We ran HISS on zeta′-Au₅Sn (ε_[0001] = -0.75%, uniaxial) and found that its volume is 18.3 Å³ per atom. Experiment gives unstrained Au5Sn (R32) a volume of 17.88 Å³/atom (diffraction). We ran PET-OMAD-S+D3(BJ) (machine-learned potential) on ordered CdS₀.₆Te₀.₄ [I-4m2, #119] (ε_[001] = -1.5%, uniaxial) (remark: without LO-TO splitting) and found that its highest optical phonon frequency at Γ is 287 cm⁻¹. We ran LDA (VWN) on ordered K₂Te₀.₅Se₀.₅ [P4/mmm, #123] (remark: doubtful) and found that its hole eff. mass (directional harmonic avg.) is 2.280 m_0. When AlO₄V [F-43m, #216] (at 3 GPa) is calculated with LDA+U, the volume is 20.4 Å³ per atom. When Cd2HgO3 [R-3m] is calculated with DFT (PBEsol), the single-crystal elastic constant C33 is 251.4 GPa, the single-crystal elastic constant C44 is 1.04 GPa and the Poisson's ratio (Hill) is 0.446. We ran MACE-MPA-0+D3(BJ) (machine-learned potential) on O₃Sc₂ [C2/m, #12] (remark: without LO-TO splitting) and found that its highest optical phonon frequency at Γ is 642 cm⁻¹. Experimentally, O3Sc2 (Ia-3) has a highest zone-centre phonon of 669 cm⁻¹ (powder, Raman). We ran r2SCAN+rVV10 on MnRuScSi₂ [I-4m2, #119] and found that its N(E) within ~0.4 eV of EF is 0.364 states/eV per atom, its spin polarization near the Fermi level is 15.27 %, its maximum atom-resolved spin moment is 3.035 μB and its alloy formation enthalpy from the I4/mmm parent compounds ScMn₂Si₂ and ScRu₂Si₂ is -37.14 meV/atom. We ran BEEF-vdW on In₂OsTi [F-43m, #216] and found that its formation enthalpy is 0.19 eV atom⁻¹.